| crystal | space group | case | measured | method | result |
|---|---|---|---|---|---|
| half-Heusler LiMgSb | F-43m | - | - | r²SCAN+rVV10 | calculated least direct gap 2.21 eV |
| CsTi2TaS6 | P63/mcm | (0001) surface | - | r2SCAN meta-GGA | surface energy 0.23 J/m2 |
| Ge3B7As3N7 | P3 | - | - | HSE06 hybrid DFT | calculated least direct gap 2.14 eV; calculated band gap with spin-orbit coupling 1.76 eV |
| LiCr4Rh(CO)20(C2HNF2)3(CN)F2 | P1 | - | - | r²SCAN+rVV10 | volume 13.1 Å³/atom |
| Fr2SrF4 | Pbam | - | - | r²SCAN+rVV10 | shear modulus 11 GPa; Young's modulus 30 GPa |
| niobium pentoxide (Nb2O5) | Pnma | - | Nb2O5 (C2/c): volume = 11.91 Å³/atom (diffraction) | r2SCAN meta-GGA | volume 14.1 Å³/atom |
| Rb4Mo14N21 | P-6 | - | - | r2SCAN meta-GGA | magnetic moment 0.00 μB/atom |
| AcCo2Al9 | P6/mmm | - | - | r2SCAN meta-GGA | formation energy -0.42 eV/atom |